According to DFT-PBEsol, trigonal aluminum indium gallium antimonide Al2InGa3Sb6 [P31m] has a volume of 29.8 A^3/atom. At the PET-MAD-S 1.6 (machine-learned potential) level, orthorhombic Pb2O3 (lead sesquioxide) [Cmcm] (uniaxial strain ε = +1% along [100]) shows a volume of 15.5 A^3/atom. As measured, unstrained Pb2O3 (P21/c) has a volume of 15.28 Å³/atom (diffraction). At the MACE-MPA-0 (machine-learned potential) level, tetragonal VO (vanadium monoxide) [I4/mmm] (8 GPa) shows a volume of 10.4 A^3/atom. Experiment gives VO (Fm-3m) at ambient pressure a volume of 8.74 Å³/atom (diffraction). At the DFT-r2SCAN level, tetragonal InAl2PAs2 [I-4m2] (1 GPa) shows a volume of 23.4 A^3/atom. At the rigid-ion Morse (force field) level, trigonal magnesium zinc oxide MgZn2O3 [P3m1] ((0001)-plane biaxial strain: +1.5%) shows a volume of 11.8 A^3/atom. According to SevenNet-0 (machine-learned potential), trigonal barium titanium vanadium sulfide Ba2TiVS6 [P-3m1] has a volume of 23.2 A^3/atom. According to Stillinger-Weber (force field), trigonal ordered Cd0.5Hg0.5S [P3m1] ((10-10)-plane biaxial strain: -2.4%) has a volume of 24.2 A^3/atom. According to PBE+D3(BJ), hexagonal ordered VS1.5Se0.5 [P-6m2] ((0001)-plane biaxial strain: -1.5%) has a volume of 16.8 A^3/atom. At the DFT-PBE level, TlI-type thallium(I) chloride shows a volume of 33.2 A^3/atom. As measured, TlCl (Pm-3m) has a volume of 29.68 Å³/atom (diffraction). At the vdW-DF2 level, monoclinic Pt3PdGeSi3 [Pm] ((100)-plane biaxial strain: -1.5%) shows a volume of 17.4 A^3/atom. At the DFT-PBEsol level, rhombohedral ordered Ge1.5Si1.5N4 [R-3m] (uniaxial strain ε = +2.4% along [0001]) shows a volume of 9.2 A^3/atom. According to Tersoff (force field), C5Si7 [P3m1] has a volume of 11.6 A^3/atom. According to DFT-r2SCAN, tetragonal ordered Sn0.5Ge0.5 [I-4m2] has a volume of 23.0 A^3/atom. At the DFT-r2SCAN level, monoclinic magnesium cadmium calcium sulfide Mg2CdCaS4 [Cm] shows a volume of 25.3 A^3/atom. According to DFT-r2SCAN, hexagonal Zr2CTe [P63/mmc] has a volume of 18.3 A^3/atom. According to DFT-PBE, monoclinic Nb3CN2 [C2/m] (uniaxial strain ε = +2.4% along [001]) has a volume of 11.1 A^3/atom.